Calculated properties

hexagonal Mg2 Tl1 (P-62m, #189) by r2SCAN+D4 -> N(E) within ~0.2 eV of E<sub>F</sub> 0.351 states/eV per atom
beta-MgMoO<sub>4</sub>, substitutional vanadium on the molybdenum site (site 2 of 2), 1-in-4 replacement by WC -> total spin moment per cell 1 μB, maximum site-projected spin moment 0.423 μB
YSc2Al3N6 (P-3m1), S substituting for N (next to 6 Al), 1 in 24 by DFT-LDA (remark: doubtful: it includes the strain energy of another functional's geometry) -> energy of substitution 1.3 eV
tetragonal Ba1 Ga3 Ni1 (I4mm, #107), (100) surface plane, 6.6 Å thin film by r2SCAN meta-GGA -> electron work function 3.3 eV
tetragonal Mo3 Ta5 (P4/mmm, #123), (110) surface plane, 11.4 Å thin film by DFT (PBEsol) -> E<sub>surf</sub> 2.8 J/m²
rhombohedral Ba1 Bi1 O3 (R3, #146), substitutional germanium on the bismuth site (Ge<sub>Bi</sub>) (site 2 of 2), 1-in-8 replacement by r2SCAN meta-GGA -> total spin moment per cell 1 μB, maximum site-projected spin moment 0.139 μB
rhombohedral Ag1 Al4 Ge2 Y1 (R-3m, #166), (10-10) surface plane, 3.6 Å thin film by DFT (PBEsol) -> electron work function 4.3 eV
tetragonal Co2 K1 Se2 (I4/mmm, #139) by PBEsol+SOC -> N(E) within ~0.4 eV of E<sub>F</sub> 0.853 states/eV per atom, maximum site-projected spin moment 0.761 μB, maximum absolute m<sub>orb</sub> over all atomic sites 0.018 μB; vs measured: ordered moment = 0.6 μB (for Co, powder neutron diffraction)
tetragonal Cu2 Ga1 Mn1 Se4 (I-42m, #121), neutral gallium vacancy (V<sub>Ga</sub>), 32-site supercell, all Δμ = 0 relative to the elemental phases by DFT (PBEsol) -> E<sub>f</sub> 2.3 eV
hexagonal Cu<sub>3</sub>P, substitutional sulfur on the phosphorus site (S<sub>P</sub>), 1-in-6 replacement by r2SCAN meta-GGA (remark: doubtful: this method may have relaxed the cell to another structure than the given one) -> energy of substitution 0.6 eV
CaCr2B6 (Immm), neutral Ca-on-Cr antisite, 27-atom cell by DFT-LDA -> N(E) within ~0.4 eV of E<sub>F</sub> 0.368 states/eV per atom
rhombohedral Cr3 Hf2 Mn1 (R-3m, #166), substitutional zirconium on the hafnium site (Zr<sub>Hf</sub>), 1-in-8 replacement by WC (remark: doubtful: it includes the strain energy of another functional's geometry) -> energy of substitution 0.2 eV
WRuO4 (Cmmm), (100) surface, 6.8 Å film by r2SCAN meta-GGA -> average distance from each atom to its closest neighbor 1.896 Å, film thickness measured between the outermost atomic centers 6.688 Å, shortest nearest-neighbor distance 1.784 Å
orthorhombic Bi2 S4 Sr1 (Cmcm, #63), substitutional arsenic on the sulfur site (As<sub>S</sub>) (next to 4 Bi), 1-in-16 replacement by DFT (PBEsol) (remark: doubtful: it relaxed to a cell whose proportions differ from the given one's by over 8%) -> computed width of the largest electronic gap close to E<sub>F</sub> 0.374 eV, computed gap between the highest occupied and lowest unoccupied levels 0.000 eV
LiCaUF8 (I-4), Ti substituting for U, 1 in 4 by r2SCAN meta-GGA -> total spin moment per cell 2 μB, maximum site-projected spin moment 0.768 μB
tetragonal Ir4 Mg1 Sc5 (P4/mmm, #123) by HSE06 hybrid DFT (remark: doubtful: it includes the strain energy of another functional's geometry) -> enthalpy of formation -1.0 eV per atom